| crystal | space group | system | method | result | measured |
|---|---|---|---|---|---|
| ordered In0.5Ga0.5N | #122 | - | r²SCAN | calculated Eg (direct) 0.77 eV | In0.5Ga0.5N (alloy, wurtzite, P63mc): band gap 1.75 eV (film, 295 K, optical absorption) |
| Ca2PaN3 | C2/m | - | r²SCAN | V/N 15 Å^3/atom | - |
| CuIr | #12 | - | r²SCAN | ρ 16.50 g/cm³; energy relative to competing phases 29 meV per atom; cohesion energy 5.46 eV per atom; D(EF) 0.59 per eV per atom | - |
| Cs2PdAu2 | Cmce | - | r2SCAN+rVV10 | magnetic moment per atom 0.0 μB/atom | - |
| CuGePS | #29 | - | the study of doping limits (r2SCAN, against HSE06's band edges) | p-type doping limit above the VBM -0.51 eV; n-type pinning energy below the CBM 0.24 eV | - |
| (001)-oriented As23Br23S24Te2 surface | #1 | - | r2SCAN+rVV10 | surface energy γ 0.2 J/m2 | - |
| (001)-oriented AlBaMg surface | #129 | - | r²SCAN | surface energy γ 0.3 J/m2 | - |
| MgNaSe2SiTe | #12 | - | r²SCAN | V/N 25 Å^3/atom | - |
| ThPaN2 | P4/mmm | (110) surface | r²SCAN | vacuum work function 2.2 eV | - |
| magnesium silicon arsenide (MgSiAs2) | #33 | (010) surface plane | r²SCAN | surface energy γ 0.6 J/m2 | - |
| CeTi7O16 | Cm | - | r²SCAN | compression modulus 148 GPa | - |
| WO3 | Ima2 | - | DD-r2SCANH with spin-orbit coupling | excess of the smallest direct bandgap over the fundamental bandgap at the DD-r2SCANH level 0.00 eV | - |
| copper magnesium tin selenide (Cu2MgSnSe4) | #82 | - | r²SCAN | enthalpy of formation -0.6 eV per atom | - |
| Al2B2Si | #185 | - | r²SCAN | compression modulus 137 GPa | - |
| B2CaCo | #62 | - | r²SCAN | V/N 12 Å^3/atom | - |
| (021)-oriented BCoNi2 surface | #62 | - | r²SCAN | vacuum work function 4.8 eV | - |
| Ca2IrSi | #160 | - | r2SCAN+rVV10 | V/N 27 Å^3/atom | - |
| (31-1)-oriented Ac2GeMgO6 surface | #12 | - | r²SCAN | surface energy γ 1.4 J/m2 | - |
| CGa3Nb2Zr3 | #193 | - | r²SCAN | V/N 17 Å^3/atom | - |
| CsLa2PS2 | #164 | - | G0W0 from r2SCAN | calculated Eg (G0W0) 1.91 eV | - |
| CoSn3 | #65 | - | r²SCAN | compression modulus 70 GPa | - |
| AlBiS2 | #13 | - | r²SCAN | V/N 22 Å^3/atom | - |
| Er2RuSiSn2Te | #129 | - | r²SCAN | V/N 24 Å^3/atom | - |
| silicon ditelluride (SiTe2) | #137 | - | HSE06+D3 | calculated Eg (direct) 0.77 eV; ρ 5.28 g/cm³ | SiTe2 (CdI2 type, P-3m1): density 4.39 g/cm³ (pycnometry) |